First-principles data

According to HSE06@PBE, BeZn2S2Se (P3m1) (+3% biaxial strain in the (0001) plane, other dimensions held) has a calculated Eg of 2.96 eV.
In experiments on unstrained GeTe (R3m), the longitudinal speed of sound is 3437 m/s, or 3.437 km/s and the transverse speed of sound is 1.8 km/s (polycrystal, resonant ultrasound spectroscopy). In experiments on unstrained GeTe (rhombohedral, R3m), the Poisson's ratio is 0.25 (ceramic, 300 K, derived from ultrasonic sound velocities). According to PBEsol, α-GeTe (R3m) (-2% biaxial strain in the (0001) plane) has a single-crystal elastic constant C44 of 47.60 GPa, a strain energy of 6.990 meV per atom, a mean in-plane stress (negative in compression) of -2.168 GPa, an isotropic Poisson ratio (VRH) of 0.199, a polycrystalline longitudinal elastic wave velocity vl of 3.754 km s⁻¹ and a speed of sound (shear waves, polycrystal) of 2.302 km s⁻¹.
According to HSE06@PBE, AlBN2 (P3m1) has a calculated smallest valence-to-conduction band gap at the same k-point of 6.545 eV.
At the WC level, CsK2Sb (Fm-3m) shows an atomic volume of 39.1 Å³ per atom.
In experiments on BaTe (Fm-3m), the formation enthalpy is -269.6 kJ/mol. At the PET-OMAD-S (machine-learned potential) level, rock-salt barium telluride shows a formation energy per atom of -1.75 eV/atom.
According to PET-MAD-S 1.6 (machine-learned potential), SnIn5 (R32) has a formation energy per atom of 0.05 eV/atom.
Measurements on AlP (F-43m) find a thermal conductivity of 0.9 W/(cm K) (300 K). Measurements on AlP (cubic, F-43m) find a thermal conductivity of 92 W/(m K). Measurements on AlP (sphalerite, F-43m) find a thermal conductivity of 92 W/(m K) (300 K). According to PET-MAD-S 1.6+D3(BJ) (machine-learned potential), wurtzite AlP (P63mc) has a κl,avg (300 K) of 121.2 W m⁻¹ K⁻¹, a basal-plane (⊥ c) lattice thermal conductivity at room temperature of 122.5 W m⁻¹ K⁻¹, a lattice thermal conductivity κL along c at room temperature of 118.7 W m⁻¹ K⁻¹ and a directionally averaged lattice thermal conductivity at room temperature without isotope scattering of 121.2 W m⁻¹ K⁻¹.
Measurements on unstrained Cu (Fm-3m) find a volume of 11.79 Å³/atom (293 K, diffraction). According to GFN1-xTB (tight binding), fcc copper (-0.8% equibiaxial strain in (001)) has an atomic volume of 13.9 Å³ per atom.
In experiments on unstrained CaF2 (CaF2 type, Fm-3m), the density is 3.18 g/cm³. In experiments on unstrained CaF2 (Fm-3m), a = 5.4 Å (X-ray diffraction). At the PBEsol level, fluorite calcium fluoride (+2% equibiaxial strain in (111)) shows a unit-cell parameter a of 5.466 Å, a ρ of 3.179 g/cm^3, a mean nearest-neighbour distance of 2.323 Å, a minimum first-shell distance around Ca of 2.323 Å, a d_max from Ca to its first coordination shell of 2.381 Å and a (111) out-of-plane strain of -1.874 %.
When unstrained AlSb (cubic, F-43m) is measured, the band gap is 1.62 eV (298 K). At the GW (G0W0 from PBE) level, AlSb (F-43m) (+1.5% uniaxial strain along [001]) shows a calculated Eg of 1.64 eV.
As measured, PtAs2 (Pa-3) has a band gap of 0.55 eV. At the PBEsol level, sperrylite (platinum diarsenide) shows a calculated Eg of 0.21 eV.
At the PBEsol level, wurtzite ZnSe (P63mc) (at 0.5 GPa) shows a (V − V0)/V0 of -0.729 %.
At the PBEsol level, calcium carbide-I (ε = +3% along [110], all other strain components zero) shows a strain energy of 3.998 meV per atom and a longitudinal stress in uniaxial tension (+) or compression (−) of 2.861 GPa.
At the PET-OMAD-S (machine-learned potential) level, InB3P4 (P-43m) shows a Voigt–Reuss–Hill shear modulus of 70.70 GPa, an E_VRH of 178.5 GPa, a Γ-point frequency of the computational cell's topmost phonon branch of 656.5 cm⁻¹, a mixing enthalpy with respect to F-43m InP and F-43m BP of 400.4 meV per atom, an isotropic Poisson ratio (VRH) of 0.263 and an empirical-model Hv of 10.68 GPa.
At the PBEsol level, Ag2SrSi2 (I4/mmm) shows a bulk modulus B0 of 84 GPa.
At the PBEsol level, C15 HfNi2 (Fd-3m) shows a density of states within about 0.2 eV of the Fermi energy of 0.642 states/eV per atom, a Voigt–Reuss–Hill shear modulus of 90.76 GPa, an E_VRH of 236.0 GPa, a single-crystal elastic constant C11 of 303.7 GPa, a single-crystal elastic constant C12 of 143.1 GPa and a single-crystal elastic constant C44 of 98.48 GPa.